First-principles data

Calculations on KY2PaO6 (P-3m1) with DFT-HSE06 yield a calculated band gap of 4.52 eV.
With DFT-HSE06, we obtain for the barium cerium oxide BaCe2O4 (Pnma) a calculated band gap of 1.90 eV.
With DFT-r2SCAN, we obtain for FKO3W (P21/m) a calculated band gap of 4.33 eV.
With r2SCAN+U+rVV10, we obtain for the copper oxide Cu13O7 (C2/m) a calculated band gap of 0.66 eV.
Calculations on the sodium thallium lanthanum selenide Na3TlLa4Se8 (R-3m) with an optimally tuned hybrid with spin-orbit coupling yield a calculated band gap of 2.35 eV.
With DFT-r2SCAN, we obtain for the platinum gallium silicide Pt2Ga2Si (P-3m1) a calculated band gap of 0.00 eV.
With DFT-HSE06, we obtain for NaGaSi2O6 (P43212) a calculated band gap of 6.19 eV.
Calculations on H6SiC2P2O6 (P63) with DFT-HSE06 yield a calculated band gap of 6.77 eV.
With DFT-HSE06, we obtain for InAl2P3 (Cmc21) a calculated band gap of 2.54 eV.
Calculations on the calcium bismuth iodide Ca3BiI3 (P21/m) with DD-RSH-CAM with spin-orbit coupling yield a calculated band gap of 1.99 eV.
Calculations on α-gallium oxide hydroxide (Pnma) with DFT-HSE06 yield a calculated band gap of 5.46 eV. Experimentally, GaO(OH) (α, Pnma) has an optical gap of 5.27 eV (direct allowed transition, sol-gel dip-coated film on quartz, UV-VIS absorption).
With an optimally tuned hybrid with spin-orbit coupling, we obtain for Cd5CuMg17S24Tl (P1) a calculated band gap of 2.45 eV.
With DFT-HSE06, we obtain for AsBiCaMgO6 (Pnma) a calculated band gap of 4.69 eV.
With DFT-r2SCAN, we obtain for CrNa6O8 (P21/c) a calculated band gap of 0.45 eV.
Calculations on Hg2HfSe2 (P-3m1) with r2SCAN+rVV10 yield a calculated band gap of 0.43 eV.
With DD-RSH-CAM with spin-orbit coupling, we obtain for Sc2Se2Te (Immm) a calculated band gap of 1.35 eV.
Calculations on the thallium thorium telluride Tl2ThTe3 (Fddd) with r2SCAN+rVV10 yield a calculated band gap of 1.76 eV.
With r2SCAN0, we obtain for PdSnSi22O48 (C2/m) a calculated band gap of 4.68 eV.
With DFT-HSE06, we obtain for BBaN7O2Si5 (P1) a calculated band gap of 5.44 eV.
With DFT-r2SCAN, we obtain for FO4PSn (C2/c) a calculated band gap of 3.89 eV.
Calculations on Ba4CrNi3O28P8 (P1) with r2SCAN+U yield a calculated band gap of 1.43 eV.
Calculations on the bismuth ruthenium niobium oxide Bi3RuNb12O36 (Pm) with DFT-HSE06 yield a calculated band gap of 2.59 eV.
Calculations on the rubidium lithium hafnium telluride Rb2Li2HfTe4 (C222) with DFT-HSE06 yield a calculated band gap of 2.43 eV.
Calculations on BaCu2GeS4 (P3121) with DFT-HSE06 yield a calculated band gap of 2.39 eV. When it is measured, the band gap is 2.47 eV (powder).
Calculations on Ge2Rb2Se5 (Cm) with r2SCAN+rVV10 yield a calculated band gap of 1.89 eV.
Calculations on Ca7Pb2Ge7F48 (P1) with DFT-HSE06 yield a calculated band gap of 4.89 eV.
With DFT-r2SCAN, we obtain for Sc3Pt (P63/mmc) a calculated band gap of 0.00 eV.
With DD-r2SCANH with spin-orbit coupling, we obtain for the calcium magnesium tungsten nitride CaMgW2N4 (P-3m1) a calculated band gap of 1.12 eV.
Calculations on the niobium oxide Nb18O19 (P4/mmm) with r2SCANh yield a calculated band gap of 0.00 eV.
Calculations on the tantalum niobium oxide TaNbO5 (Pnma) with r2SCANh yield a calculated band gap of 3.81 eV.
Calculations on Mn9Cu2Al5 (P4mm) with DFT-r2SCAN yield a calculated band gap of 0.00 eV.
With HSEsol, we obtain for ordered TlMg6Zn6Te6.5Se6.5 (P1) a calculated band gap of 1.53 eV.